Simulation summary

When bulk MgO (rock-salt, Fm-3m) is measured, the band gap is 8.0 eV (approximate value). The (001) surface of MgO [Fm-3m] (8.4 Å film) was studied in PBE+D2, where its calculated band gap equals 3.61 eV.
Neutral Ge on the Sn site in SnSiGe2 [P-4m2] (supercell size: 32 atoms, reference: pure elements) was studied in BLYP (remark: doubtful: it includes the strain energy of another functional's geometry), where its formation energy equals -0.58 eV.
The (110) surface of Pd2GeSi [P4/mmm] (4.3 Å film) was studied in PBEsol (remark: doubtful: it includes the strain energy of another functional's geometry), where its surface energy equals 0.90 J/m².
The (110) surface of thortveitite-type Cd2As2O7 [C2/m] (5.5 Å film) was studied in PBE+D3 (remark: doubtful: the cell's symmetry or starting geometry may have kept it from a lower structure), where its electron affinity equals 5.44 eV.
A neutral F vacancy in Rb2PdAgF6 [I4/mmm] (30-atom cell) was studied in PBE, where its density of states within about 0.4 eV of the Fermi level equals 0.223 states/eV per atom.
The (110) surface of rock-salt ZrN [Fm-3m] (4.8 Å film) was studied in PBEsol, where its density of states within about 0.2 eV of the Fermi level equals 0.572 states/eV per atom.
Within WC, NbTiZrN3 [Imm2] is found to have a density of states within about 0.2 eV of the Fermi level of 0.389 states/eV per atom.
A (010) slab of antimony(III) phosphate (SbPO4) [P2_1/m] (7.3 Å slab) was studied in r2SCAN, where its ionization energy equals 7.18 eV.
Within r2SCAN+D3(BJ), a neutral Se monovacancy (site 3 of 6) in TaHfSe3Te [Pm] (24-atom host supercell) is found to have a mean outward shift of the defect site's first shell of neighbours of 0.359 Å and a largest shift of a host atom of 0.482 Å.
A (010) slab of GaIn2P2As [Imm2] (18.4 Å slab) was studied in r2SCAN, where its surface energy equals 0.75 J/m².
Within PW91, a (111) slab of Cu3Au-type Rh3Hf (9.1 Å slab) (remark: doubtful: it includes the strain energy of another functional's geometry) is found to have a surface energy of 2.07 J/m².
Within PBEsol, NiPtGeSi [Pmn2_1] is found to have a lattice constant a of 3.519 Å, a lattice constant b of 5.488 Å and a lattice constant c of 5.832 Å.
Within r2SCAN+D3(BJ)-ATM, a neutral Rh monovacancy in CsCl-type RhSc (32-atom host supercell) is found to have a calculated gap between filled and empty levels of 0.000 eV.
Measurements on NaPN2 (I-42d) find a volume of 10.78 Å³/atom (diffraction). Within LDA, chalcopyrite-type NaPN2 is found to have a volume of 10.6 Å³ per atom.
A (010) slab of orthorhombic nickel monogermanide (5.2 Å slab) was studied in PBE, where its work function equals 4.44 eV.
An ultrathin sheet of magnesium dichloride (MgCl2) [Pmma] (1-layer) was studied in TPSS, where its electron affinity equals 2.67 eV.
Within r2SCAN, lutetium trifluoride (LuF3) [P-3m1] is found to have a calculated band gap of 7.24 eV.
Within LDA, a (10-10) slab of B6N3AsP2 [P31m] (4.3 Å slab) is found to have a mean distance to the nearest neighbour of 1.586 Å, a distance between the film's outermost nuclei of 3.467 Å and a shortest distance between two atoms of 1.411 Å.
A (11-20) slab of HgMgS2 [R3m] (4.1 Å slab) was studied in HSE06@PBE, where its electron affinity equals 3.16 eV.
Within LDA, a Bi-for-Te substitution (site 3 of 3) in Mo2STe3 [Imm2] (doped with 8.33% bismuth) is found to have a calculated gap between filled and empty levels of 0.000 eV.
A neutral Al monovacancy (6-fold site) in andalusite (Al2SiO5) (supercell size: 32 atoms, reference: pure elements) was studied in MACE-MPA-0 (machine-learned potential), where its formation energy equals 11.94 eV.
In experiments on CdSe (hexagonal, P63mc), the electron affinity is 4.95 eV. A (110) slab of zincblende cadmium(II) selenide [F-43m] (6.6 Å slab) was studied in PBE, where its electron affinity equals 4.21 eV.
Within PBEsol, a neutral Te monovacancy (site 6 of 6) in a sheet of BiSb3Te6 (supercell size: 20 atoms, reference: pure elements) is found to have a formation energy of 1.29 eV.
Within rev-vdW-DF2, an ultrathin sheet of CrVO2Cl2 [Pmm2] (2L) is found to have a largest spin moment on one atom of 2.884 μB.